{"formula": "AuAlTe2", "sg": "P-6m2", "xc": "PBE+D3(BJ)", "average volume per atom [Å³/atom]": 31.8}
{"formula": "AgW₄", "sg": "Fmmm", "case": "(001) in-plane biaxial strain of -1.2%", "xc": "DFT (PBE)", "average volume per atom [Å³/atom]": 16.2}
{"formula": "MnSe", "sg": "R-3m", "case": "(11-20) in-plane biaxial strain of +1%", "xc": "SevenNet-0 (machine-learned potential)", "average volume per atom [Å³/atom]": 20.3, "observed": "unstrained MnSe (P63mc): volume 24.70 Å³/atom (diffraction)"}
{"formula": "Ga₃AlIn₄P₆As₂", "sg": "Pm", "case": "(001) in-plane biaxial strain of -2.4%", "xc": "SevenNet-l3i5 (machine-learned potential)", "average volume per atom [Å³/atom]": 23.5}
{"formula": "MgSrSeTe", "sg": "R3m", "xc": "DFT (PBE)", "average volume per atom [Å³/atom]": 28.9}
{"formula": "K3Na2Cl5", "sg": "Immm", "case": "+1% uniaxial strain along [010]", "xc": "PET-MAD-S 1.6 (machine-learned potential)", "average volume per atom [Å³/atom]": 27.6}
{"formula": "Pt", "sg": "Fm-3m", "case": "at a pressure of 8 GPa", "xc": "r2SCAN meta-GGA", "average volume per atom [Å³/atom]": 14.9, "observed": "Pt (Fm-3m) at ambient pressure: volume 15.08 Å³/atom (diffraction)"}
{"formula": "Mo2SSe2Te", "sg": "P3m1", "case": "-0.8% biaxial strain in the (0001) plane", "xc": "DFT-LDA", "average volume per atom [Å³/atom]": 19.6}